Computed values

We ran PBEsol on B3AlP4 (P-4m2, no. 115) and found that its lattice constant a is 3.324 Å and its lattice parameter c is 9.787 Å.
When the (11-20) surface of MnFeTe2 (P-3m1) (6.1 Å film) is calculated with PBEsol, the total magnetic moment per atom is 1.2 Bohr magnetons per atom.
When CsCl-type ScAl is calculated with PBEsol, the N(E) within ~0.2 eV of E_F is 0.399 states/eV per atom and the average v_F is 4.543 10⁵ m/s.
We ran PBEsol on the (001) ZnWO4 surface (P2/c, no. 13) (12.3-Å-thick slab) and found that its VBM depth below vacuum is 7.7 eV.
When a neutral O vacancy (4-fold site) in Be4TeO7 (F-43m) (48-atom cell) is calculated with PBE, the average outward movement of the atoms coordinating the defect site is -0.029 Å and the max. displacement of host atoms is 0.029 Å.
When PdZnAl4 (I422, no. 97) is calculated with PBE, the mean atomic volume is 16 Å3/atom.
We ran PBE on Sn substituting for Al in Ba2AlTaO6 (P4/mmm) (1 in 4) and found that its lattice constant a is 4.065 Å, its lattice parameter c is 8.108 Å, its avg. dopant–NN distance (6 neighbors) is 2.103 Å and its change in average atomic volume is 1.865 %.
We ran r²SCAN on the (001) surface of HfTiSi4 (C2/m) (19.2 Å film) and found that its calculated VBM–CBM gap is 0.0 eV.
When the (001) surface of diamond-cubic Ge (Fd-3m) (9.9 Å film, hydrogen-capped) is calculated with PBE+D3(BJ) (remark: doubtful: it includes the strain energy of another functional's geometry), the excess energy per unit surface area vs. the bulk and free H2 molecules is 0.730 J/m2.
We ran r²SCAN on a (111) thin film of HfIr3 (with a thickness of about 9 Å) and found that its WF is 4.8 eV.
When an isolated sheet of β-Nb3Br8 (1 ML) is calculated with PW91, the calculated VBM–CBM gap is 0.0 eV. As measured, bulk Nb3Br8 (layer-dimerized low-temperature phase, R-3m) has an optical gap of 0.37 eV (single crystal, FTIR transmission spectroscopy).
When TaWS4 (Pmma, no. 51) is calculated with PBE+D3(BJ), the mean atomic volume is 18 Å3/atom.